Computed values

Q: What does HSE06@PBE give for a (001) slab of tetragonal lithium aluminium oxide [P4₁2₁2, No. 92] (9.4 Å thick film)?
A: The theoretical bandgap is 5.45 eV.

Task: estimate the HSE06 hybrid DFT result for a (001) slab of orthorhombic CuTaS₃ [Pnma, No. 62] (11.7 Å thick film).
Answer: theoretical bandgap 1.21 eV
Measurements on bulk CuTaS3 (Pnma) find a band gap of 1.24 eV (photoluminescence).